Crystal  Symmetry  System  Method  Remark  Result  lab value
ZrKF5  Immm  -  r2SCAN  -  formation energy -3.77 eV/atom  -
AlInMg6  P4/mmm  neutral In vacancy defect (Vac_In), 32-site supercell, all Δμ = 0 relative to the elemental phases  PBEsol  doubtful  formation energy 1.23 eV  -
Co5Si3  P6_3/mcm  Fe incorporated on the Co sublattice (Fe_Co) (8-fold site), 1/20 substitution  HSE06  doubtful: the cells may be in different spin or electronic states, so their differences needn't come from the stated change  substitution energy 0.55 eV  -
Al3TiZr2  P6_3/mmc  neutral Al-on-Zr antisite defect (Al_Zr), 36-site supercell, all Δμ = 0 relative to the elemental phases  r2SCAN+SOC  -  formation energy 1.00 eV  -
Cu4Te2S  P2_1/m  -  HSE06  -  density of states within about 0.4 eV of the Fermi level 0.364 states/eV per atom  -
Pd5Fe4  I4/mmm  (110) facet, 11.3 Å thick  optB88-vdW  -  work function 4.51 eV  -
Mg2SrF6  P-31m  Cu incorporated on the Mg sublattice (Cu_Mg), 1/6 substitution  optPBE-vdW  -  net spin moment of the cell 1 μB; largest spin moment on one atom 0.730 μB  -
CrTi  P6_3/mmc  vanadium incorporated on the Cr sublattice, 1/18 substitution  HSE06  doubtful: the cells may differ in a second way, such as a distortion that only some of them made, so their differences needn't come from the stated change  substitution energy -1.03 eV  -
Ru6Ta5Zr  P2/m  (001) facet, 13.6 Å thick  PBEsol  -  density of states within about 0.2 eV of the Fermi level 0.675 states/eV per atom  -
Sn8Ge7Si  P1  Al incorporated on the Sn sublattice (Al_Sn) (site 3 of 8), 1/16 substitution  LDA  -  density of states within about 0.4 eV of the Fermi level 0.129 states/eV per atom  -
AlAgLa4  P4/mmm  -  MACE-MPA-0 (machine-learned potential)  -  lowest optical phonon at the zone centre (negative if imaginary) 34.43 cm⁻¹  -
Ga2Te2S3  C2/m  -  LDA  doubtful  hole mass (harmonic mean over directions) 0.174 m_e  -
Zr3ScO  R-3m  W incorporated on the Zr sublattice (W_Zr), 1/21 substitution  PBEsol  -  substitution energy 1.97 eV  -
lithium indium diselenide (LiInSe2)  R-3m  (10-10) facet, 5.6 Å thick  HSE06  -  electron affinity 3.81 eV  -
NbAl2KO6  C2/c  (001) facet, 8.5 Å thick  HSE06  -  ionization energy 7.08 eV  -
MgAc2O4  I4/mmm  (100) surface, 5.9 Å film  PBEsol  -  ionization energy 3.38 eV  -
Y6GaAs2Se3  C2/m  neutral As-on-Se antisite (site 1 of 2), 36-atom cell  r2SCAN+SOC  -  density of states within about 0.4 eV of the Fermi level 0.263 states/eV per atom  -
TaZn2N3  Cmc2_1  (100) facet, 4.9 Å thick  HISS  -  calculated band gap 3.67 eV  TaZn2N3 (alloy, P63mc): band gap = 2.4 eV (film, UV-Vis absorption)
AuCsNH3  C2/c  K incorporated on the Cs sublattice (K_Cs), 1/8 substitution  r2SCAN  -  lattice constant a 7.588 Å; lattice constant b 6.956 Å; lattice constant c 16.48 Å; mean distance from the doped site to its 14 nearest neighbours 3.296 Å; change in volume per atom -2.007 %  -
CaRbSb  P4/nmm  (100) facet, 8.0 Å thick  HSE06  -  ionization energy 3.80 eV  -
In8Mg  I4/mmm  Cu incorporated on the Mg sublattice (Cu_Mg), 1/4 substitution  PBEsol  -  density of states within about 0.4 eV of the Fermi level 0.448 states/eV per atom  -
SnMn3  P6_3/mmc  Cd incorporated on the Sn sublattice (Cd_Sn), 1/6 substitution  PBEsol  -  density of states within about 0.4 eV of the Fermi level 1.353 states/eV per atom; spin polarisation near the Fermi level 37.31 %; net spin moment of the cell 28.43 μB; largest spin moment on one atom 1.621 μB  -
Bi2SbGaTe6  Pm  2D form, 2-layer-thick film  r2SCAN+rVV10  -  ionization energy 5.12 eV  -
MnK2H6  Fm-3m  (110) facet, 11.4 Å thick  LDA  -  electron affinity 4.12 eV  -
SnSiN2  Ima2  -  r2SCAN  -  static dielectric constant 27.9  -
CoLaC  P2_1/c  (001) facet, 11.1 Å thick  BLYP  -  density of states within about 0.2 eV of the Fermi level 0.728 states/eV per atom  -
Al5Ni2Nb  I4/mmm  (100) facet, 9.8 Å thick  PBEsol  doubtful  density of states within about 0.2 eV of the Fermi level 0.365 states/eV per atom  -
BiSc4AsSe2  P2/m  neutral Se vacancy defect (Vac_Se) (site 2 of 2), 32-site supercell, all Δμ = 0 relative to the elemental phases  LDA  doubtful: it includes the strain energy of another functional's geometry  formation energy 4.52 eV  -
Mo2WTa  Immm  (010) facet, 4.5 Å thick  r2SCAN  -  surface energy 3.07 J/m2  -
ZrSHBr  R3m  -  rev-vdW-DF2  -  hole mass (harmonic mean over directions) 1.062 m_e  -
Al4Ti2Hf  I4/mmm  (101) facet, 4.1 Å thick  HISS  -  work function 4.38 eV  -
CdPb2S3  Immm  (001) facet, 12.1 Å thick  r2SCAN  -  ionization energy 4.74 eV  -